TiMoS4 (space group Cmmm, orthorhombic)
functional: GFN1-xTB (tight binding)
remark: without LO-TO splitting
highest zone-center phonon frequency: 355 cm⁻¹

TaVN2 (space group P4/mmm)
functional: optB88-vdW
formation energy: -1.14 eV per atom

ZrHfSe4 (space group R-3m, rhombohedral)
functional: LDA+SOC
density of states within about 0.2 eV of the Fermi level: 0.396 states/eV per atom

rock-salt indium nitride, fixed ScN cell
functional: LDA
Poisson's ratio (Hill average): 0.299
longitudinal speed of sound in a polycrystal: 7.484 km/s
transverse speed of sound in a polycrystal: 4.006 km/s
elastic Debye temperature: 601.3 K
measured: unstrained InN (P63mc): Debye temperature = 660 K (calorimetric, fit over narrow temperature range, heat capacity Debye fit)

PbTiO2S (space group Amm2)
functional: PBE
longest distance from Ti to its first shell of neighbours: 1.782 Å

2H-tungsten disulfide (space group P63/mmc, hexagonal), uniaxial strain ε = -0.75% along [11-20]
functional: SevenNet-l3i5+D3(BJ) (machine-learned potential)
energy relative to the unstrained cell: 0.508 meV/atom
uniaxial stress, positive in tension: -1.247 GPa

InNiZr2Li (space group Cmmm, orthorhombic)
functional: PBE
remark: without LO-TO splitting
highest zone-center phonon frequency: 475 cm⁻¹

FeNi3 (space group Pm-3m), on the lattice of FePd3
functional: PBE
mean distance to the nearest neighbour: 2.749 Å
mean distance from the Ni site to its 12 nearest neighbours: 2.749 Å

MoReLi2O6 (space group R-3, rhombohedral)
functional: MACE-MPA-0 (machine-learned potential)
elastic constant C44: 82.76 GPa

CuAl (space group P4/nmm, tetragonal)
functional: RPBE
volume: 14.2 Å³ per atom
measured: CuAl (C2/m): volume = 14.03 Å³/atom (diffraction)

NiAg4O3 (space group C2/c, monoclinic)
functional: PBE+U
net magnetic moment: 0.00 μB per atom

CoIrSi2 (space group Pmn21, orthorhombic)
functional: PBE
density: 9.743 g/cm³
mean distance to the nearest neighbour: 2.334 Å
lattice constant a: 3.080 Å
lattice constant b: 5.458 Å
lattice constant c: 6.230 Å
mean distance from the Co site to its 10 nearest neighbours: 2.591 Å

GeBiSbS4, isolated sheet, in-plane strain: +0.8%, biaxial
functional: LAK
remark: doubtful
electron affinity: 5.77 eV

Ir3Mn3La2Ge4 (space group P2/m, monoclinic), (001) plane strained biaxially by -1.5%
functional: PBE
net magnetic moment: 0.57 μB per atom

VZr3O8 (space group Pm-3m, cubic), under 2 GPa pressure
functional: HSE06
net magnetic moment: 0.08 μB per atom

TaInS2 (space group P63/mmc)
functional: r2SCAN
computed band gap: 0.00 eV

VErBa2O6 (space group Fm-3m, cubic)
functional: PBE+U
volume: 14.3 Å³ per atom

GaInN2 (space group P-4m2, tetragonal), +5.4% [110]/[001] shear strain
functional: PBE
computed band gap: 0.28 eV
measured: In0.5Ga0.5N (alloy, wurtzite, P63mc): band gap = 1.75 eV (film, 295 K, optical absorption)

Ti3WO8 (space group Cmmm, orthorhombic)
functional: PBE
density: 5.752 g/cm³
mean distance to the nearest neighbour: 1.965 Å
lattice constant a: 6.604 Å
lattice constant b: 6.726 Å
lattice constant c: 5.920 Å
mean distance from the Ti site to its 6 nearest neighbours: 2.002 Å

tetragonal barium carbide (space group I4/mmm, tetragonal)
functional: HSE06@PBE
computed smallest direct gap: 3.336 eV

InLa3 (space group P63/mmc, hexagonal), (10-10) plane strained biaxially by -2.4%
functional: PBEsol
volume: 30.0 Å³ per atom
measured: unstrained InLa3 (Pm-3m): volume = 32.88 Å³/atom (diffraction)

Sn2HfZrO6 (space group P4/mmm)
functional: RPBE
remark: doubtful
hole mass (harmonic mean over directions): 0.427 m_e

SnGe6Pb (space group Pm, monoclinic)
functional: PBE
volume: 27.7 Å³ per atom

Cu5NiSn2 (space group Pm)
functional: PBEsol
volume: 13.5 Å³ per atom